DFT results

| crystal | space group | system | method | remark | result | expt. |
|---|---|---|---|---|---|---|
| In2Al3As5 | I-4m2, #119 | - | HSE06 hybrid DFT | without LO-TO splitting | highest phonon wavenumber at q = 0 (without LO–TO splitting) 378 cm-1 | - |
| Ba4LiZn | P4/mmm, #123 | - | r2SCAN meta-GGA | - | formation enthalpy -0.1 eV atom⁻¹ | - |
| epsilon-Ti2N | P42/mnm | - | r2SCAN meta-GGA | - | average volume per atom 12 A^3/atom | volume 12.37 Å³/atom (diffraction) |
| K2LiTlI4 | P2/m, #10 | - | DFT (PBEsol) | - | polycrystalline transverse sound velocity 1.283 km/s; Debye temperature from elastic constants 126.4 K | - |
| Mo3S3Se2Te | P3m1, #156 | +1.6% axial strain along [1-100] at fixed cross-section | GFN1-xTB (tight binding) | doubtful: it relaxed to a cell whose proportions differ from the given one's by over 8% | calculated smallest valence-to-conduction band gap at the same k-point 0.264 eV | - |
| BaSr3Zn2 | P4mm, #99 | uniaxially strained by +2% along [001] | PBEsol+D3(BJ) | - | average volume per atom 35 A^3/atom | - |
| CaPtPb2O6 | Cmmm | +4.5% uniaxial strain along [100] | MACE-MPA-0 (machine-learned potential) | - | average volume per atom 15 A^3/atom | - |
| GaIn3N3As | P3m1, #156 | - | HSE06 hybrid DFT | without LO-TO splitting | highest phonon wavenumber at q = 0 (without LO–TO splitting) 615 cm-1 | - |
| MgY3C | Pm-3m | - | PET-OMAD-S (machine-learned potential) | - | formation enthalpy -0.3 eV atom⁻¹ | - |
| TiIr2Al | Fm-3m, #225 | - | r2SCAN meta-GGA | without LO-TO splitting | highest phonon wavenumber at q = 0 (without LO–TO splitting) 313 cm-1 | - |
| LaGe5 | Immm | +2.25% biaxial strain in the (100) plane | vdW-DF3-opt1 | - | calculated bandgap energy 0.0 eV | unstrained LaGe5 (Immm): band gap 0 eV (a metal, no gap) |
| BeZnTe2 | Pmn2_1, #31 | uniaxially strained by -2.4% along [001] | DFT (PBEsol) | - | ΔE vs. the undeformed cell 2.515 meV per atom; applied uniaxial stress (σ > 0 for tension) -1.320 GPa | - |
| Ni3GaSi2 | P6/mmm, #191 | - | r2SCAN meta-GGA | - | phonon-induced electrical resistivity parallel to the basal plane at 300 K 23.05 uOhm cm; phonon contribution to the c-axis resistivity at 300 K 6.073 uOhm cm; electron-phonon coupling constant λ 0.274; electron MFP at 300 K 11.39 nm | - |
| HfTi3Sn8 | P422 | - | r2SCAN meta-GGA | - | formation enthalpy -0.2 eV atom⁻¹ | - |
| strontium metatantalate (SrTa2O6) | C2/m, #12 | applied [100]–[010] shear of +3.6% | PET-OMAD-S+D3(BJ) (machine-learned potential) | - | ΔE vs. the undeformed cell 2.478 meV per atom; stress in shear 1.557 GPa | - |
| Na2MgH4 | I4/mmm, #139 | - | WC | - | formation enthalpy -0.2 eV atom⁻¹ | - |
| VGaF6 | R-3, #148 | +1.5% equibiaxial strain in (0001) | MS2 | - | net magnetization 0.2 Bohr magnetons per atom | - |
| MgZnTe2 | Pmc21 | +2.4% biaxial strain in the (100) plane | r2SCAN meta-GGA | - | maximum distance from Mg to its first-shell neighbors 2.847 Å; lattice strain perpendicular to the (100) planes -1.786 % | - |
| Al3BN2P2 | P-4m2 | +2.4% biaxial strain in the (001) plane | TPSS | - | average volume per atom 13 A^3/atom | - |
| W2SiP | P4mm, #99 | - | HSEsol | - | density of electronic states g(E) within roughly 0.2 eV on either side of the Fermi level 0.232 states/eV per atom; mean carrier speed at the Fermi energy 7.250 10⁵ m/s; Hill shear modulus 200.6 GPa; Hill Young's modulus E_H 483.6 GPa; single-crystal elastic constant C11 481.8 GPa; single-crystal elastic constant C12 188.8 GPa | - |
| Sn3Se4Te2 | P3m1, #156 | at a pressure of 3 GPa | r2SCAN+D3(BJ) | - | (V − V_0)/V_0 -7.974 % | - |
| ZnSnP2 | P-4m2 | +0.8% biaxial strain in the (001) plane | LDA (VWN) | - | calculated smallest valence-to-conduction band gap at the same k-point 0.367 eV | unstrained ZnSnP2 (I-42d): band gap 1.45 eV (298 K) |
| BeAg2SnSe4 | I-4, #82 | - | MACE-MPA-0 (machine-learned potential) | - | formation enthalpy -0.4 eV atom⁻¹ | - |
| BaSrSc2Te6 | Cm, #8 | - | MACE-MPA-0+D3(BJ) (machine-learned potential) | doubtful: it relaxed to a cell whose proportions differ from the given one's by over 8% | average volume per atom 35 A^3/atom | - |
| Fe2Mn2Al | R-3m, #166 | - | HISS | - | average volume per atom 15 A^3/atom | - |
| SeTe2 | P1, #1 | -0.5% equibiaxial strain in (001) | r2SCAN+D3(BJ) | - | average volume per atom 31 A^3/atom | - |
| BaAgSi2P3 | P2_1/m, #11 | - | DFT (PBEsol) | - | ε_s 18 | - |
| Na3Nb2BiO9 | P-3m1, #164 | - | LAK | - | calculated bandgap energy 2.2 eV | - |
| FeAu5 | Cmmm | - | EAM (force field) | without LO-TO splitting | highest phonon wavenumber at q = 0 (without LO–TO splitting) 177 cm-1 | - |
| Ti3In | P4/mmm | - | DFT-LDA | - | average volume per atom 17 A^3/atom | - |
| Hf3FeRh2 | P4/mmm, #123 | - | OFR2 | - | calculated bandgap energy 0.0 eV | - |
| TaCr2 | Fd-3m | +1% uniaxial strain along [111] | HSE06 hybrid DFT | - | density of electronic states g(E) within roughly 0.2 eV on either side of the Fermi level 0.527 states/eV per atom; ΔE vs. the undeformed cell 1.051 meV per atom; applied uniaxial stress (σ > 0 for tension) 2.638 GPa | - |